First-principles data

ZrLi2Rb2Te4 (space group C222, #21); PET-MAD-S 1.6+D3(BJ) (machine-learned potential) (remark: without LO-TO splitting); highest optical phonon frequency at Γ 373 cm⁻¹
SnGa3Cu2 (space group Cmmm, #65); PBEsol (remark: without LO-TO splitting); highest optical phonon frequency at Γ 173 cm⁻¹
BiGaNb6 (space group Pm-3, #200); N12 (remark: without LO-TO splitting); highest optical phonon frequency at Γ 203 cm⁻¹
ZnSr2O2I2 (space group C2/m, #12); MACE-MPA-0 (machine-learned potential) (remark: without LO-TO splitting); highest optical phonon frequency at Γ 633 cm⁻¹
germanium carbide (space group P3m1, #156), under 10 GPa pressure; r2SCAN (remark: without LO-TO splitting); highest optical phonon frequency at Γ 829 cm⁻¹
Ni4FeMn3 (space group I4/mmm, #139); SevenNet-0 (machine-learned potential) (remark: doubtful: it relaxed to a cell whose proportions differ from the given one's by over 8%; without LO-TO splitting); highest optical phonon frequency at Γ 245 cm⁻¹
2H-germanium; PET-MAD-S 1.6 (machine-learned potential) (remark: without LO-TO splitting); highest optical phonon frequency at Γ 290 cm⁻¹; vs measured: highest zone-centre phonon 299 cm⁻¹ (4-layer polytype, powder, Raman)
Hf2PtSi2 (space group Immm); PET-OMat-S (machine-learned potential) (remark: without LO-TO splitting); highest optical phonon frequency at Γ 458 cm⁻¹
Mn2Ru4SiGe (space group P4/mmm); r2SCAN (remark: without LO-TO splitting); highest optical phonon frequency at Γ 344 cm⁻¹
In4HgAs4Se (space group R3m, #160); PET-OMat-S+D3(BJ) (machine-learned potential) (remark: without LO-TO splitting); highest optical phonon frequency at Γ 218 cm⁻¹
IrHf3 (space group Pm-3n, #223); SOGGA (remark: without LO-TO splitting); highest optical phonon frequency at Γ 218 cm⁻¹
Ni6Ti2B (space group Fm-3m, #225); MACE-MPA-0 (machine-learned potential) (remark: without LO-TO splitting); highest optical phonon frequency at Γ 663 cm⁻¹
GaInK2Sb2 (space group Cm, #8); PET-MAD-S 1.6 (machine-learned potential) (remark: without LO-TO splitting); highest optical phonon frequency at Γ 190 cm⁻¹
Pd8W (space group I4/mmm, #139); PBEsol (remark: without LO-TO splitting); highest optical phonon frequency at Γ 225 cm⁻¹
RuMnLuGe2 (space group I-4m2, #119); MACE-MPA-0 (machine-learned potential) (remark: without LO-TO splitting); highest optical phonon frequency at Γ 249 cm⁻¹
C18H10F3NO6S4 (space group P-1, #2), under 1 GPa pressure; r2SCAN+D3(BJ) (remark: doubtful: the cell isn't fully relaxed; without LO-TO splitting); highest optical phonon frequency at Γ 3226 cm⁻¹